Measurements on unstrained HfO2 (P21/c) find a volume of 11.53 Å³/atom (diffraction).
Q: What does PBEsol give for anatase HfO2 (-1% equibiaxial strain in (001))?
A: The volume is 13.7 Å³ per atom.

Q: What does PBE give for ordered ZnS0.5Te0.5 [P3m1, #156] (P3m1 ordering, 38% unlike pairs)?
A: The volume is 24.6 Å³ per atom.

Task: estimate the PBEsol result for HfRe2 [P63/mmc] (+1.5% biaxial strain in the (0001) plane, other dimensions held) (remark: without LO-TO splitting).
Answer: highest zone-center phonon 235 cm⁻¹

Task: estimate the SevenNet-l3i5 (machine-learned potential) result for CaZn2Ga2 [P4/nmm] (remark: without LO-TO splitting).
Answer: highest zone-center phonon 229 cm⁻¹

Measurements on PbS (Fm-3m) find a volume of 26.15 Å³/atom (diffraction).
Q: What does SCAN give for galena (PbS) [Fm-3m, #225]?
A: The volume is 26.4 Å³ per atom.

Q: What does rev-vdW-DF2 give for InGaNSb [Pmm2, #25] (remark: doubtful: the pseudopotential, basis or grid may have caused an error)?
A: The lowest optical phonon at the zone centre (negative if imaginary) is 35.00 cm⁻¹.

As measured, Na2O (Fm-3m) has a volume of 14.25 Å³/atom (diffraction).
Task: estimate the PBE result for Na2O [Pn-3m, #224].
Answer: volume 21.8 Å³ per atom

As measured, unstrained HgBr2 (Cmc21) has a volume of 32.73 Å³/atom (diffraction).
Q: What does rev-vdW-DF2 give for HgBr2 [P4_2/nmc, #137] (-1% equibiaxial strain in (001))?
A: The volume is 33.1 Å³ per atom.

Q: What does PBEsol give for ordered Cs0.5K0.5Br0.5I0.5 [P4mm, #99] (+2% equibiaxial strain in (100))?
A: The lattice constant c is 7.618 Å, the density is 3.296 g/cm³, the mean distance to the nearest neighbour is 3.404 Å, the shortest distance from Cs to its first shell of neighbours is 3.552 Å, the longest distance from Cs to its first shell of neighbours is 3.825 Å and the strain normal to the (100) plane is -1.686 %.

Q: What does PBEsol give for ZrTi2N3 [P-3m1, #164]?
A: The density of states within about 0.2 eV of the Fermi level is 0.354 states/eV per atom.

Q: What does PBE give for a freestanding sheet of Pb3GeSSe7 (constrained to the Sn3GeSSe7 lattice)?
A: The work function is 5.61 eV.

Task: estimate the optB88-vdW result for RuAl2 [I4/mmm, #139] (+1% equibiaxial strain in (001)).
Answer: volume 14.5 Å³ per atom

Q: What does PBE+U give for Na2ZnFeF7 [Ima2, #46]?
A: The formation energy is -2.80 eV per atom.

Experiment gives PtSi (Pnma) a = 5.595, b = 3.603, c = 5.932 Å (diffraction, on the paper's own axes). Experiment gives unstrained PtSi (Pnma) a density of 12.4 g/cm³ (300 K).
Q: What does PBE give for orthorhombic PtSi (+1% axial strain in the [100] direction)?
A: The lattice constant a is 5.717 Å, the lattice constant b is 3.608 Å, the lattice constant c is 5.986 Å, the density is 12.01 g/cm³, the mean distance to the nearest neighbour is 2.443 Å and the shortest distance from Si to its first shell of neighbours is 2.443 Å.

Q: What does HSE06 give for ordered In0.375Sc0.625N [P3m1, #156] (constrained to the In3Ga5N8 lattice)?
A: The theoretical band gap is 2.33 eV.

Task: estimate the PBE result for ordered Sn0.25Ge0.625Si0.125 [P3m1, #156] (+3.38% [11-20]/[1-100] shear strain).
Answer: theoretical band gap 0.00 eV

When ZrN (Fm-3m) is measured, the volume is 11.99 Å³/atom (diffraction).
Task: estimate the AM05 result for rock-salt ZrN.
Answer: volume 11.8 Å³ per atom

Q: What does PBE give for Sr2TiNbO6 [P4/mmm, #123] (+2.4% axial strain in the [001] direction)?
A: The theoretical band gap is 0.00 eV.

Task: estimate the PBE result for MgHfSi2O7 [C2, #5] (+1.5% axial strain in the [010] direction).
Answer: volume 11.8 Å³ per atom

Task: estimate the PBE result for BaSrPt10 [P6/mmm] (+2% biaxial strain in the (0001) plane, other dimensions held).
Answer: mean distance to the nearest neighbour 2.816 Å, shortest distance from Ba to its first shell of neighbours 3.261 Å and longest distance from Ba to its first shell of neighbours 3.581 Å

Task: estimate the PBEsol result for ordered In0.5Al0.5As0.5Sb0.5 [Pmm2, #25].
Answer: lattice constant a 4.300 Å, lattice constant b 4.342 Å, lattice constant c 6.106 Å, density 4.930 g/cm³, mean distance to the nearest neighbour 2.584 Å and shortest distance from In to its first shell of neighbours 2.654 Å

Task: estimate the GFN1-xTB (tight binding) result for Nb2Se5 [I4/mmm] (at 2 GPa) (remark: doubtful: it relaxed to a cell whose proportions differ from the given one's by over 8%).
Answer: volume 35.9 Å³ per atom

Task: estimate the PBEsol result for 4H-Ge [P6_3/mmc, #194] (+1% equibiaxial strain in (0001)).
Answer: energy relative to the unstrained cell 2.142 meV/atom and mean in-plane stress, positive in tension 1.418 GPa

Q: What does PBEsol give for VNbO4 [Cmmm, #65] (-1.6% equibiaxial strain in (001))?
A: The magnetic moment is 0.31 μB per atom.